DFT results

r2SCAN gives trigonal Sr3Pb2Ti6SnO18 in P3m1 a volume per atom of 12.3 Å³/atom. In the lab, Ca5Al6O14 (Cmc21) shows a volume of 12.70 Å³/atom (diffraction). r2SCAN gives C5A3 (Ca5Al6O14) a volume per atom of 12.7 Å³/atom. r²SCAN+rVV10 gives orthorhombic NbReTe4 in Pmma a volume per atom of 26.2 Å³/atom. PBE0 predicts that NaAlSi6O(CN2)4N6 in P21 has a volume per atom of 13.5 Å³/atom. r²SCAN+rVV10 predicts that cubic Pb2Sn2O7 in Fd-3m has a volume per atom of 13.4 Å³/atom. r²SCAN+U predicts that FeAuO2 in P63/mmc has a volume per atom of 12.5 Å³/atom. HSE06+D3 gives rhombohedral ZrSnO3 in R-3 a volume per atom of 16.6 Å³/atom. rev-vdW-DF2 gives BiAsTe2S in R3m a volume per atom of 28.4 Å³/atom. r²SCAN+U predicts that monoclinic LiCr(TeO3)2 in P21 has a volume per atom of 13.6 Å³/atom. r2SCAN gives cubic BeAlB in F-43m a volume per atom of 10.1 Å³/atom. r2SCAN gives orthorhombic FeCoP2 in Pmn21 a volume per atom of 11.2 Å³/atom. r2SCAN predicts that L12 Cu3Ag in Pm-3m has a volume per atom of 12.9 Å³/atom. r²SCAN+rVV10 gives half-Heusler TiNiGe in F-43m a volume per atom of 14.7 Å³/atom. r2SCAN predicts that MgB2O4 in I41/acd has a volume per atom of 15.1 Å³/atom. When NbSe2 (P63/mmc) is measured, the volume is 21.44 Å³/atom (diffraction). PBEsol predicts that hexagonal NbSe2 in P63/mmc has a volume per atom of 20.9 Å³/atom. r²SCAN+rVV10 predicts that VWReB6 in R-3m has a volume per atom of 8.6 Å³/atom. r2SCAN predicts that HgBe5I12 in C2 has a volume per atom of 39.1 Å³/atom. r2SCAN predicts that NiCuP4 in P2/m has a volume per atom of 14.5 Å³/atom. r²SCAN+rVV10 predicts that orthorhombic RbCuTeS3 in Pbca has a volume per atom of 25.0 Å³/atom. r2SCAN predicts that rhombohedral Ca2InO(OH)3 in R3m has a volume per atom of 13.3 Å³/atom. HSE06 gives AlIrTeO6 in P-421m a volume per atom of 10.3 Å³/atom. r2SCAN gives BaPr2Te2F4 in I4/mmm a volume per atom of 21.9 Å³/atom. r²SCAN+rVV10 predicts that orthorhombic Zn2InPS2 in Cmc21 has a volume per atom of 21.4 Å³/atom. In experiments on SiO2 (C2/m), the volume is 19.52 Å³/atom (340 K, diffraction). r2SCAN gives monoclinic SiO2 in C2/m a volume per atom of 19.8 Å³/atom. HSE06 gives triclinic Sn2B3N3F4 in P1 a volume per atom of 15.6 Å³/atom. r²SCAN+rVV10 gives rhombohedral K4Pt in R-3m a volume per atom of 49.5 Å³/atom. r2SCAN gives monoclinic SrErNiH5 in P21/m a volume per atom of 10.9 Å³/atom. r2SCAN gives monoclinic CaV4O11 in C2/m a volume per atom of 14.7 Å³/atom. r2SCAN gives monoclinic Cs6K4Pd3Pt2C10 in Cm a volume per atom of 27.3 Å³/atom. r2SCAN gives orthorhombic TlLaSiO4 in P212121 a volume per atom of 14.5 Å³/atom. r2SCAN predicts that triclinic Ba3GaN3HF in P-1 has a volume per atom of 18.3 Å³/atom. r²SCAN+rVV10 predicts that monoclinic InGa2Se3S in Cc has a volume per atom of 26.0 Å³/atom.